First-principles data

formula, space group, method, cell volume per atom [Å3/atom], experiment
AlB2-type thorium disilicide, -, "MACE-MPA-0 (a learned potential that was trained on PBE), at its own relaxed structure and not DFT's", 20.4, volume = 20.38 Å³/atom (diffraction)
A15 IrCr₃, -, r2SCANh, 13.9, volume = 12.71 Å³/atom (diffraction)
CuAl2-type dimanganese boride, -, vdW-DF-cx, 8.6, volume = 9.29 Å³/atom (diffraction)
orthorhombic PtSi, Pnma, DFT (PBEsol), 14.9, volume = 14.95 Å³/atom (diffraction)
AlB2-type titanium diboride, -, "r2SCAN, at 300 K with vibrations", 8.6, volume = 8.55 Å³/atom (diffraction)
HgGdCsSe₃, Cmcm, r2SCAN+D4, 31.8, "volume = 30.58 Å³/atom (153 K, diffraction)"
LiMgPO4, Pnma, revPBE+D3, 9.9, volume = 10.05 Å³/atom (diffraction)
V₂ZnBa₂O₈, P2₁/c, LAK, 15.6, volume = 15.12 Å³/atom (diffraction)
ThSi2-type barium digermanide, -, MS2, 27.5, volume = 27.93 Å³/atom (diffraction)
iodine monochloride, P2₁/c, optB86b-vdW, 33.2, volume = 35.72 Å³/atom (diffraction)
Heusler GaFeCo₂, -, r2SCAN+D3, 11.2, volume = 11.80 Å³/atom (diffraction)
hexagonal AlCe₃, -, r2SCAN+D4, 26.0, volume = 29.27 Å³/atom (diffraction)
Nb₂Tl₄S₁₁, P1̄, r2SCAN+D4, 26.2, volume = 25.44 Å³/atom (diffraction)
Sn₂K₂S₅, C2/c, B3LYP, 28.8, -
cubic calcium titanate, Pm3̄m, PBE+D3, 11.5, CaTiO3 (Pnma): volume = 11.18 Å³/atom (diffraction)
high-temperature germanium disulfide, -, rVV10, 25.9, volume = 25.78 Å³/atom (diffraction)